{"compound": "monoclinic CuBiO₃", "space_group": "P2₁/c", "method": "r²SCAN", "rms displacement at 298 K (O, a) [Å]": 0.094, "rms displacement at 298 K (O, b) [Å]": 0.094, "rms displacement at 298 K (O, c) [Å]": 0.117}
{"compound": "L10 IrNb", "method": "PBEsol + SOC", "resistivity at 300 K (a) [μΩ cm]": 17, "resistivity at 300 K (c) [μΩ cm]": 16}
{"compound": "orthorhombic NiC₆N₂H₄Br₂", "space_group": "Pmc2₁", "method": "r²SCAN+rVV10", "vibrational free energy (50 K) [meV/atom]": 167, "vibrational free energy (100 K) [meV/atom]": 165, "vibrational free energy (200 K) [meV/atom]": 156, "vibrational free energy (298 K) [meV/atom]": 142, "vibrational free energy (600 K) [meV/atom]": 76, "vibrational free energy (1000 K) [meV/atom]": -55}
{"compound": "tetragonal Li₂TeO₄", "space_group": "P4₁22", "method": "r²SCAN", "volume [Å³/atom]": 10.8, "experimental value": "volume = 10.82 Å³/atom (diffraction)"}
{"compound": "trigonal Ga₃Zn₉Mo₂", "space_group": "P3̄m1", "method": "r²SCAN", "phonon-limited resistivity at 300 K [μΩ cm]": 26.0}
{"compound": "tetragonal Ba₈Sb₄H₂O", "space_group": "I4/mmm", "method": "r²SCAN+rVV10", "nearest neighbours (Ba–O) [Å]": 2.59, "nearest neighbours (Ba–H) [Å]": 2.63, "nearest neighbours (Sb–H) [Å]": 3.45, "nearest neighbours (Ba–Sb) [Å]": 3.49}
{"compound": "monoclinic AlCuSeS", "space_group": "Cc", "method": "r²SCAN", "mean linear thermal expansion (1000 K) [ppm/K]": 9.8, "mean linear thermal expansion (1300 K) [ppm/K]": 9.9}
{"compound": "monoclinic RhAsP", "space_group": "P2₁/c", "system": "p-type carriers", "method": "HSE06 + SOC", "Seebeck coefficient at 900 K (doping 1e+18 per cm³) [μV/K]": 400, "Seebeck coefficient at 900 K (doping 1e+19 per cm³) [μV/K]": 429, "Seebeck coefficient at 900 K (doping 1e+20 per cm³) [μV/K]": 249, "Seebeck coefficient at 900 K (doping 1e+21 per cm³) [μV/K]": 108}
{"compound": "trigonal PdK₂F₆", "space_group": "P3̄m1", "system": "at T = 300 K", "method": "r²SCAN", "lattice thermal conductivity [W/(m K)]": 1.1, "isotopically pure lattice thermal conductivity [W/(m K)]": 1.1, "lattice thermal conductivity in 100 nm grains [W/(m K)]": 1.0, "lattice thermal diffusivity [mm²/s]": 0.45, "isochoric heat capacity [MJ/(m³ K)]": 2.44, "heat capacity weighted anharmonic linewidth percent of frequency": 6.8}
{"compound": "orthorhombic Mo₂BC", "space_group": "Cmcm", "method": "r²SCAN", "remark": "Its bands change steeply within kT of the Fermi level, as in a semimetal, so the values depend strongly on where the functional puts the bands' edges", "resistivity rise at 300 K [% per K]": 0.37, "resistivity at 77 K [μΩ cm]": 7.7, "resistivity of 8nm wire along best of three axes at 300 K [μΩ cm]": 49, "current weighted mean free path at 300 K [nm]": 3.9, "Drude lifetime at 300 K [fs]": 4.9, "electronic thermal conductivity by Wiedemann Franz at 300 K [W/(m K)]": 17}
{"compound": "Sb2TeS2", "space_group": "R3m", "method": "HSE06 + SOC", "undoped conductivity over relaxation time (600 K) [×10¹⁸ per Ω m s]": 0.0081, "undoped conductivity over relaxation time (900 K) [×10¹⁸ per Ω m s]": 0.14}
{"compound": "antiperovskite SnBa₃O", "space_group": "Pm3̄m", "system": "p-type carriers", "method": "r²SCAN + SOC", "remark": "The undoped crystal's own electrons and holes change the coefficient by 10 μV/K or more up to 10¹⁹ per cm³ at 300 K, up to 10²⁰ at 600 K and up to 10²⁰ at 900 K, and the second set's often at heavier doping and lower temperature too. Those values hang on the overlap, and on giving electrons and holes the same relaxation time. r2SCAN can close a real gap. HSE06 gives these bands a gap of 0.04 eV", "highest power factor over relaxation time (300 K) [×10¹⁰ W/(m K² s)]": 7.5, "highest power factor over relaxation time (600 K) [×10¹⁰ W/(m K² s)]": 27, "highest power factor over relaxation time (900 K) [×10¹⁰ W/(m K² s)]": 53}
{"compound": "monoclinic TaMnCa₂O₆", "space_group": "P2₁/m", "method": "r²SCAN+U", "mean on site force constant (Ca) [N/m]": 123, "mean on site force constant (Mn) [N/m]": 273, "mean on site force constant (Ta) [N/m]": 515, "mean on site force constant (O) [N/m]": 195}
{"compound": "marcasite FeTe2", "space_group": "Pnnm", "system": "electrons", "method": "r²SCAN + SOC", "remark": "The undoped crystal's own electrons and holes change the coefficient by 10 μV/K or more up to 10¹⁹ per cm³ at 600 K and up to 10²⁰ at 900 K, and the second set's often at heavier doping and lower temperature too. Those values, of which some even have their sign reversed, hang on the gap, and on giving electrons and holes the same relaxation time. r2SCAN usually makes a gap too narrow", "Seebeck coefficient at 300 K (doping 1e+18 per cm³) [μV/K]": -599, "Seebeck coefficient at 300 K (doping 1e+19 per cm³) [μV/K]": -404, "Seebeck coefficient at 300 K (doping 1e+20 per cm³) [μV/K]": -226, "Seebeck coefficient at 300 K (doping 1e+21 per cm³) [μV/K]": -111}
{"compound": "rhombohedral InYBa₃S₆", "space_group": "R3̄c", "method": "r²SCAN+rVV10", "mean on site force constant (Ba) [N/m]": 70, "mean on site force constant (Y) [N/m]": 135, "mean on site force constant (In) [N/m]": 131, "mean on site force constant (S) [N/m]": 90}
{"compound": "Rb3Sc3HfSe8", "space_group": "R-3m", "system": "at 300 K", "method": "r²SCAN+rVV10", "lattice thermal conductivity within one 100 nm grain (a) [W/(m K)]": 1.6, "lattice thermal conductivity within one 100 nm grain (b) [W/(m K)]": 1.6, "lattice thermal conductivity within one 100 nm grain (c) [W/(m K)]": 0.91}
{"compound": "monoclinic TeO₂", "space_group": "C2/c", "system": "free carriers (electrons)", "method": "r²SCAN + SOC", "Seebeck coefficient at 300 K (doping 1e+18 per cm³) [μV/K]": -490, "Seebeck coefficient at 300 K (doping 1e+19 per cm³) [μV/K]": -295, "Seebeck coefficient at 300 K (doping 1e+20 per cm³) [μV/K]": -124, "Seebeck coefficient at 300 K (doping 1e+21 per cm³) [μV/K]": -49}
{"compound": "orthorhombic C₆H₁₂Cl₂GeSe₂", "space_group": "Cmc2₁", "method": "r²SCAN and r²SCAN+rVV10", "static dielectric constant": 6.0}
{"compound": "rhombohedral GeSb₂Te₄", "space_group": "R3m", "method": "r²SCAN + SOC", "remark": "The undoped crystal's own electrons and holes change the coefficient by 10 μV/K or more up to 10¹⁹ per cm³ at 300 K, up to 10²⁰ at 600 K and up to 10²⁰ at 900 K, and the second set's often at heavier doping and lower temperature too. Those values hang on the overlap, and on giving electrons and holes the same relaxation time. r2SCAN can close a real gap. HSE06 gives these bands no gap", "undoped carriers of each sign (300 K) [per cm³]": 1.5e+19, "undoped carriers of each sign (600 K) [per cm³]": 2.9e+19, "undoped carriers of each sign (900 K) [per cm³]": 6e+19}
{"compound": "orthorhombic ZrPbO₃", "space_group": "Amm2", "method": "r²SCAN", "percent change of axes for 1 percent of volume (a)": 0.27, "percent change of axes for 1 percent of volume (b)": 0.25, "percent change of axes for 1 percent of volume (c)": 0.48}
{"compound": "rhombohedral ordered Mg₀.₅Cd₀.₅O", "space_group": "R3̄m", "method": "r²SCAN", "Frohlich mass (hole) [m_e]": 1.9, "Frohlich mass (electron) [m_e]": 0.26}
{"compound": "orthorhombic NbCuS₃", "space_group": "Pnma", "method": "r²SCAN", "static dielectric constant": 26.8}
{"compound": "monoclinic VLiO₂", "space_group": "C2/m", "method": "r²SCAN+U and HSE06", "electronic permittivity": 4.41, "ionic permittivity": 9.46, "refractive index": 2.10, "birefringence": 0.471, "reflectance below the gap": 0.126, "electronic polarisability [Å³ per formula unit]": 4.54}
{"compound": "tetragonal ordered Mg₀.₂₅Hg₀.₇₅Se", "space_group": "I4̄2m", "method": "HSE06 + SOC", "undoped conductivity over relaxation time (a, 600 K) [×10¹⁸ per Ω m s]": 0.0051, "undoped conductivity over relaxation time (a, 900 K) [×10¹⁸ per Ω m s]": 0.085, "undoped conductivity over relaxation time (c, 600 K) [×10¹⁸ per Ω m s]": 0.0048, "undoped conductivity over relaxation time (c, 900 K) [×10¹⁸ per Ω m s]": 0.081}
{"compound": "NiP2Se6", "space_group": "C2", "method": "r²SCAN+rVV10 and r²SCAN", "elastic constant (C44) [GPa]": 3.2, "elastic constant (C55) [GPa]": 7.7, "elastic constant (C66) [GPa]": 27.1, "elastic constant (C15) [GPa]": -1.1, "elastic constant (C25) [GPa]": -0.8, "elastic constant (C35) [GPa]": 0.1}
{"compound": "orthorhombic RuAsP", "space_group": "Pmn2₁", "system": "free carriers (electrons)", "method": "HSE06 + SOC", "Seebeck coefficient at 900 K (doping 1e+18 per cm³) [μV/K]": -432, "Seebeck coefficient at 900 K (doping 1e+19 per cm³) [μV/K]": -449, "Seebeck coefficient at 900 K (doping 1e+20 per cm³) [μV/K]": -260, "Seebeck coefficient at 900 K (doping 1e+21 per cm³) [μV/K]": -108}
{"compound": "orthorhombic BaCoSe₂O₆", "space_group": "Pnma", "method": "r²SCAN+U", "mean phonon frequency (Ba) [cm-1]": 87, "mean phonon frequency (Co) [cm-1]": 201, "mean phonon frequency (Se) [cm-1]": 258, "mean phonon frequency (O) [cm-1]": 416}
{"compound": "As2Se3", "space_group": "R-3m", "method": "r²SCAN + SOC", "remark": "The undoped crystal's own electrons and holes change the coefficient by 10 μV/K or more up to 10¹⁸ per cm³ at 600 K and up to 10¹⁹ at 900 K, and the second set's often at heavier doping and lower temperature too. Those values, of which some even have their sign reversed, hang on the gap, and on giving electrons and holes the same relaxation time. r2SCAN usually makes a gap too narrow. HSE06 gives these bands a gap of 0.74 eV", "undoped carriers of each sign (300 K) [per cm³]": 4.9e+14, "undoped carriers of each sign (600 K) [per cm³]": 3.3e+17, "undoped carriers of each sign (900 K) [per cm³]": 4.5e+18}
{"compound": "λ-LaBO₃", "method": "r²SCAN", "electronic permittivity": 3.59, "ionic permittivity": 10.5, "refractive index": 1.89, "birefringence": 0.099, "reflectance below the gap": 0.095, "electronic polarisability [Å³ per formula unit]": 6.85, "experimental value": "refractive index = 1.8 (at 589 nm, least principal value)"}
{"compound": "monoclinic PdNi₂F₈", "space_group": "C2/m", "system": "at T = 300 K", "method": "r²SCAN+U", "lattice thermal conductivity within one 100 nm grain (a) [W/(m K)]": 3.3, "lattice thermal conductivity within one 100 nm grain (b) [W/(m K)]": 4.3, "lattice thermal conductivity within one 100 nm grain (c) [W/(m K)]": 3.3}
{"compound": "Gd(OH)2Cl", "space_group": "P21/m", "method": "r²SCAN", "rms displacement along one axis at 0 K (Gd) [Å]": 0.034, "rms displacement along one axis at 0 K (O) [Å]": 0.059, "rms displacement along one axis at 0 K (H) [Å]": 0.141, "rms displacement along one axis at 0 K (Cl) [Å]": 0.058}
{"compound": "monoclinic BiZnSr₂N", "space_group": "P2₁/m", "method": "r²SCAN and r²SCAN+rVV10", "electronic permittivity": 9.49, "ionic permittivity": 9.26, "refractive index": 3.08, "birefringence": 0.887, "reflectance below the gap": 0.260, "electronic polarisability [Å³ per formula unit]": 22.4}